DFT results

MgLa$_2$ZrO$_6$ [R$\bar{3}$, No. 148] by r²SCAN → lowest optical phonon at the zone centre (negative if imaginary) -41.37 cm⁻¹
Ru2PtAl3 [Cmmm] by PET-OMAD-S (machine-learned potential) → volume 13 Å³ per atom
LiCa$_4$B$_3$N$_6$ [Im$\bar{3}$m, No. 229] by GGA-PBEsol (remark: without LO-TO splitting) → top optical phonon 1734 cm⁻¹
NaCaP [P4/nmm, No. 129] by GGA-PBEsol (remark: doubtful) → hole mass (harmonic mean over directions) 0.450 m_e
RbSr3ZnPAs2 [Pmm2] by GGA-PBEsol → calculated band gap 0.0 eV
Cs$_3$Cu$_3$As$_2$ [R$\bar{3}$m, No. 166] by HSE (remark: doubtful) → mean electron mass 0.37 electron masses
In$_3$Al$_3$P$_5$As [P3m1, No. 156] by HSE → calculated band gap 1.7 eV
Hf$_2$AlN [C2/m, No. 12] by HSE → volume 16 Å³ per atom
LaAg2Zn [R-3m] by MACE-MPA-0 (machine-learned potential) (remark: without LO-TO splitting) → top optical phonon 140 cm⁻¹
HfNbIn [I4mm, No. 107] by r²SCAN → volume 20 Å³ per atom
Zr2RhHg [P4/mmm] by DFT-LDA → density of states within about 0.2 eV of the Fermi level 1.367 states/eV per atom, mean Fermi velocity 2.652 10⁵ m/s
Ta4Pd [Fmmm] by PET-OMAD-S (machine-learned potential) (remark: without LO-TO splitting) → top optical phonon 182 cm⁻¹
Hg4S3Te [P-4m2], on the lattice of Cd4S3Te by B1WC (remark: doubtful: the k-mesh, or the interpolation on it, may be too coarse) → calculated smallest direct gap 0.416 eV
V$_3$Rh [Pm$\bar{3}$n, No. 223] by LAK → volume 14 Å³ per atom [expt.: volume 13.54 Å³/atom (diffraction)]
ZrRh2Ga [Immm] by HSE → volume 15 Å³ per atom
Cu$_2$Ga$_2$TeSe$_3$ [C2, No. 5] by GGA-PBEsol → energy of formation -0.4 eV per atom
YPd [Cmcm, No. 63], uniaxially strained by +2.4% along [010] by MACE-MPA-0 (machine-learned potential) → volume 23 Å³ per atom
Co$_3$NiCu$_8$ [P$\bar{3}$m1, No. 164] by GGA-PBEsol → volume 11 Å³ per atom
BaO2 [Cmcm] by GGA-PBEsol → volume 20 Å³ per atom [expt.: BaO2 (I4/mmm): volume 16.33 Å³/atom (diffraction)]
KCuI$_2$ [I$\bar{4}$2d, No. 122] by HSE12+SOC → volume 37 Å³ per atom
Nb$_2$N (diniobium nitride) [Pnnm, No. 58] by PBEsol+DMFT → calculated band gap 0.0 eV [expt.: Nb2N (phase not stated): band gap 0 eV (a metal, no gap)]
Zr$_2$TiS$_3$H$_3$Br$_3$ [Cm, No. 8] by PET-OMat-S+D3(BJ) (machine-learned potential) → shear modulus (Hill average) 28.11 GPa, Young's modulus (Hill average) 71.14 GPa, highest zone-centre vibration of the computed cell 1321 cm⁻¹, energy of mixing from ZrSHBr and TiSHBr in the R3m structure 12.65 meV/atom, Poisson's ratio (Hill average) 0.265
Zr$_2$Ir$_3$In$_2$ [R$\bar{3}$m, No. 166] by vdW-DF-C09 → density of states within about 0.2 eV of the Fermi level 0.331 states/eV per atom
Pb2HfNbO6 [R3m] by DFT-LDA → volume 13 Å³ per atom